{"compound": "Li2SnSTe2", "space_group": "P3m1", "method": "r²SCAN-L", "mean atomic volume [Å3/atom]": 23.9}
{"compound": "BaMgSeSO8", "space_group": "R3", "system": "external pressure of 7.5 GPa", "method": "CHGNet 0.3.0 (machine-learned potential)", "mean atomic volume [Å3/atom]": 12.3}
{"compound": "GeSb4STe6", "space_group": "P-3m1", "method": "rev-vdW-DF2", "mean atomic volume [Å3/atom]": 30.5}
{"compound": "YPt2Ni", "space_group": "P4/mmm", "method": "PBEsol", "mean atomic volume [Å3/atom]": 15.8}
{"compound": "Ba3Sr3Ir3Al2Ga", "space_group": "Cm", "system": "ε_[010] = +1.6%, uniaxial", "method": "MACE-MPA-0 (machine-learned potential)", "mean atomic volume [Å3/atom]": 35.6}
{"compound": "KReBr6", "space_group": "R-3", "system": "-3% biaxial strain parallel to (0001)", "method": "PET-OMat-S (machine-learned potential)", "mean atomic volume [Å3/atom]": 34.9}
{"compound": "MnGe7SeTe7", "space_group": "Cm", "method": "PBEsol", "mean atomic volume [Å3/atom]": 25.0}
{"compound": "Ra2LaOsO6", "space_group": "Fm-3m", "system": "+1% biaxial strain parallel to (001)", "method": "r2SCAN", "mean atomic volume [Å3/atom]": 16.6}
{"compound": "Mn3FePt2Ni6", "space_group": "Pmm2", "method": "PBEsol", "mean atomic volume [Å3/atom]": 11.8}
{"compound": "tetragonal SRO", "space_group": "I4/mcm", "method": "PBEsol", "mean atomic volume [Å3/atom]": 11.9, "expt.": "SrRuO3 (Pnma): volume = 12.08 Å³/atom (diffraction)"}
{"compound": "W2Si3C5", "space_group": "Imm2", "system": "+3% uniaxial strain along [010]", "method": "LDA", "remark": "doubtful: the cells may differ in a second way, such as a distortion that only some of them made, so their differences needn't come from the stated change", "mean atomic volume [Å3/atom]": 11.2}
{"compound": "Ge2Sn4Se5Te", "space_group": "P3m1", "method": "r2SCAN", "mean atomic volume [Å3/atom]": 27.2}
{"compound": "Fe3PtNi4", "space_group": "C2/m", "system": "-3% biaxial strain parallel to (010)", "method": "PET-OMat-S (machine-learned potential)", "mean atomic volume [Å3/atom]": 11.5}
{"compound": "Ti6PdSn", "space_group": "P-3", "method": "PET-OMat-S (machine-learned potential)", "mean atomic volume [Å3/atom]": 17.1}
{"compound": "Pb4Mg2Se5Te", "space_group": "P-3m1", "method": "PET-OMat-S (machine-learned potential)", "mean atomic volume [Å3/atom]": 27.9}
{"compound": "AgCu2MnSe4", "space_group": "Fmm2", "method": "MACE-MPA-0 (machine-learned potential)", "mean atomic volume [Å3/atom]": 23.0}
{"compound": "HfV8Mo2W", "space_group": "P3m1", "system": "external pressure of 5 GPa", "method": "MACE-MPA-0 (machine-learned potential)", "mean atomic volume [Å3/atom]": 14.3}
{"compound": "Bi2O2Te", "space_group": "I4/mmm", "system": "-0.5% uniaxial strain along [110]", "method": "r2SCAN", "mean atomic volume [Å3/atom]": 20.3}
{"compound": "Mn2Ru4SiGe", "space_group": "P4/mmm", "method": "SevenNet-0 (machine-learned potential)", "mean atomic volume [Å3/atom]": 13.3}
{"compound": "Ca2PdCuP2", "space_group": "P-6m2", "method": "SCAN", "mean atomic volume [Å3/atom]": 19.0}
{"compound": "Li7Cu", "space_group": "C2/m", "method": "PBEsol", "mean atomic volume [Å3/atom]": 17.6}
{"compound": "In2GaBP4", "space_group": "I-42m", "method": "r2SCAN", "mean atomic volume [Å3/atom]": 20.2}
{"compound": "MnVSe3", "space_group": "P21/m", "system": "+2.25% biaxial strain in the (001) plane", "method": "r²SCAN+rVV10", "mean atomic volume [Å3/atom]": 21.0}
{"compound": "CuAuInAlTe4", "space_group": "I-4", "system": "+1.6% biaxial strain parallel to (110)", "method": "r²SCAN+rVV10+SOC", "mean atomic volume [Å3/atom]": 30.2}